| Crystal | Space group | System | lab value | Theory | Remark | Average volume per atom [A^3/atom] |
|---|---|---|---|---|---|---|
| open-framework Si (Si24) | Cmcm | +1.6% uniaxial strain along [001] | unstrained Si (Fd-3m): volume = 20.02 Å³/atom (298 K, diffraction) | modified Tersoff (force field) | doubtful: it relaxed to a cell whose proportions differ from the given one's by over 8% | 22.1 |
| CS$_{2}$ | P4$_{2}$/mnm, tetragonal | external pressure of 1.5 GPa | - | r²SCAN+D3(BJ) | - | 22.9 |
| TiS | P6$_{3}$/mmc, hexagonal | external pressure of 3 GPa | TiS (P63/mmc) at ambient pressure: volume = 15.18 Å³/atom (diffraction) | hybrid DFT (HSE06) | - | 14.1 |
| Pd$_{5}$Ag$_{2}$Se | I4mm, tetragonal | - | - | MS-B86bl | - | 16.0 |
| Pb$_{3}$SnSe$_{3}$Te | Amm2, orthorhombic | -3% biaxial strain parallel to (001) | - | GFN1-xTB (tight binding) | - | 25.1 |
| Zr5Tl | Cmmm | +0.8% biaxial strain in the (010) plane | - | PET-OMAD-S (machine-learned potential) | - | 22.1 |
| AuAg$_{4}$CuSn$_{4}$ | Pm, monoclinic | external pressure of 4 GPa | - | DFT-PBEsol | - | 19.8 |
| TaNb$_{3}$As$_{4}$Se$_{4}$ | C2, monoclinic | external pressure of 5 GPa | - | DFT-PBEsol | - | 17.7 |
| AgMnBi | P4/nmm | - | - | DFT-PBEsol | - | 22.4 |
| NiPdSi | P4/nmm, tetragonal | - | - | MS-B86bl | - | 13.7 |
| Ti$_{2}$CrRuN$_{4}$ | P-6m2, hexagonal | - | - | HISS | - | 9.1 |
| Ta2MoPd9 | P4/mmm | +1.2% biaxial strain in the (001) plane | - | EAM (force field) | - | 15.6 |
| cubic ZnSe | - | - | volume = 22.76 Å³/atom (diffraction) | PET-MAD-S 1.6 (machine-learned potential) | - | 22.7 |
| WNb$_{2}$O$_{6}$ | C222, orthorhombic | - | - | DFT-PBEsol | - | 21.7 |
| CsCl-type PbS | - | external pressure of 6 GPa | PbS (Fm-3m) at ambient pressure: volume = 25.86 Å³/atom (120 K, diffraction) | DFT (LDA) | - | 20.7 |
| C$_{8}$H$_{6}$N$_{2}$O$_{2}$S$_{4}$ | P-1, triclinic | - | volume = 12.81 Å³/atom (298 K, diffraction) | rVV10 | - | 12.2 |
| Pb4H6Cl10Si4 | P-1 | at 3 GPa | - | rVV10 | - | 20.8 |
| YNi$_{2}$B$_{2}$ | Fddd, orthorhombic | -2% uniaxial strain parallel to [001] | - | DFT-PBEsol | - | 12.0 |
| Ni$_{2}$ZnSn$_{4}$ | R-3m, rhombohedral | - | - | PET-OMat-S (machine-learned potential) | - | 20.1 |
| Cu$_{2}$LaYS$_{4}$ | I-4m2, tetragonal | - | - | DFT (r2SCAN) | - | 20.6 |
| AgPd7Al8 | Cm | - | - | DFT (r2SCAN) | - | 15.5 |
| BaSnO3 | R-3 | at 20 GPa | BaSnO3 (Pm-3m) at ambient pressure: volume = 13.87 Å³/atom (diffraction) | mBEEF | - | 13.9 |
| Mn$_{2}$C | Pnnm, orthorhombic | +1.6% uniaxial strain parallel to [010] | - | DFT-PBEsol | - | 9.4 |
| SrCu$_{2}$S$_{2}$ | I4/mmm, tetragonal | - | - | DFT (r2SCAN) | - | 17.9 |
| Nb6AgHg3 | Amm2 | - | - | DFT (r2SCAN) | - | 18.8 |
| FeNi | Pm-3m, cubic | - | FeNi (P4/mmm): volume = 11.49 Å³/atom (diffraction) | EAM (force field) | - | 11.6 |
| face-centered cubic Au | - | - | volume = 16.96 Å³/atom (diffraction) | DFT (r2SCAN) | - | 17.6 |
| BaSrGa2 | P-1 | P-1 order with 67% unlike pairs | - | DFT (r2SCAN) | doubtful: the cells may differ in a second way, such as a distortion that only some of them made, so their differences needn't come from the stated change | 36.9 |
| CuAl6 | C2/m | - | - | EAM (force field) | - | 15.2 |
| Sr$_{2}$GaP$_{2}$O$_{8}$F$_{2}$ | P2$_{1}$/c, monoclinic | - | - | DFT-PBEsol | - | 12.7 |
| CdMgZn$_{3}$O$_{5}$ | P1, triclinic | +2.4% uniaxial strain parallel to [010] | - | DFT-PBEsol | - | 12.7 |
| USbBi | P4/nmm, tetragonal | +1.2% biaxial strain parallel to (100) | - | DFT-PBEsol | - | 27.5 |